First-principles data

1. Ni2InBi [Pmn21], (100) surface, 4.0 Å film: r²SCAN work function 4.12 eV
2. (100)-oriented IrPtGe2 surface [#31], 5.5-Å-thick slab: PBEsol+SOC work function 4.71 eV
3. (100)-oriented BaNi2PAs surface [#107], 7.9-Å-thick slab: PBEsol work function 3.69 eV
4. (0001)-oriented WMo2 surface [#164], 10.9-Å-thick slab: r2SCAN+rVV10 work function 4.11 eV
5. MnO, thin film exposing the (110) face, slab thickness of about 9 Å: PBE (remark: not the ground state) work function 3.44 eV
6. (100)-oriented Fe2ZrSi2 surface [#139], 3.8-Å-thick slab: PBEsol (remark: doubtful) work function 4.66 eV
7. (11-20)-oriented NbS surface [#187], 9.8-Å-thick slab: MS2 work function 4.10 eV
8. Janus PtSSe, ultrathin sheet, 3 layers thick: PBE+D3(BJ) (remark: doubtful) work function 5.59 eV
9. (010)-oriented TiCoNi2Al2 surface [#38], 6.2-Å-thick slab: LDA work function 4.58 eV
10. (001)-oriented C11b WSi2 surface, 11.7-Å-thick slab: PW91 work function 4.52 eV [expt.: WSi2 (I4/mmm): work function 4.7 eV (300 K)]
11. rock-salt HfC [Fm-3m], (001) surface, 16.3 Å film: PBE work function 4.12 eV [expt.: HfC (Fm-3m): work function 4.63 eV]
12. (110)-oriented L21 Ni2MgSn surface, 8.6-Å-thick slab: PBE work function 4.18 eV
13. ZrSnSe4, In atom occupying a Sn lattice site in a sheet, substitution level 1/6: PBE work function 6.01 eV
14. (0001)-oriented Cu3Sn surface [#194], 8.6-Å-thick slab: PBE work function 4.41 eV
15. (100)-oriented SrRu2As2 surface [#139], 4.2-Å-thick slab: PBEsol work function 4.39 eV
16. PbSnSe2Te [#160], ultrathin sheet, 2 layers thick: LDA (remark: doubtful) work function 4.99 eV
17. NbW [Cmmm], (010) surface, 11.4 Å film: PBE work function 4.59 eV
18. GeBiSbSe4 [#160], ultrathin sheet, 2 layers thick: rSCAN (remark: doubtful) work function 4.77 eV
19. (010)-oriented CSi2 surface [#12], 4.8-Å-thick slab: PBE work function 4.64 eV
20. L11 PtCo [R-3m], (11-20) surface, 4.1 Å film: PBEsol work function 5.06 eV
21. Nb2VN3 [Pmn21], (100) surface, 8.7 Å film: PBE work function 4.02 eV
22. (111)-oriented fluorite-type NiSi2 surface, 6.3-Å-thick slab: PBE work function 4.53 eV [expt.: NiSi2 (Fm-3m): work function 5.03 eV]
23. Nb2CN [Imm2], (100) surface, 6.0 Å film: PBE work function 3.96 eV
24. TiPtSi2, (010) film, about 9 Å thick (on the ordered crystal's own axes), with Al for the outermost Si: r²SCAN work function 4.60 eV
25. Ti2S2TeSe, ultrathin sheet: LDA (remark: doubtful) work function 5.33 eV
26. Zr3TaTe8 [P2/m], sheet, 1 layer: PW91 work function 4.59 eV
27. β-Sn3N4 [P63/m], (0001) surface, 5.2 Å film: PBE work function 5.79 eV
28. (100)-oriented ZrTiSi2 surface [#31], 5.5-Å-thick slab: PBEsol work function 3.93 eV
29. (10-10)-oriented TaGeC2 surface [#186], 8.4-Å-thick slab: PBE work function 4.08 eV
30. WP, thin film exposing the (100) face, approx. thickness 8 Å, Sb instead of the outermost P: PBEsol work function 4.71 eV
31. (110)-oriented Pt2Mo-type VNi2 surface, 10.2-Å-thick slab: LDA work function 4.93 eV
32. (111)-oriented L12 Ni3Fe surface [#221], 8.1-Å-thick slab: r²SCAN work function 5.07 eV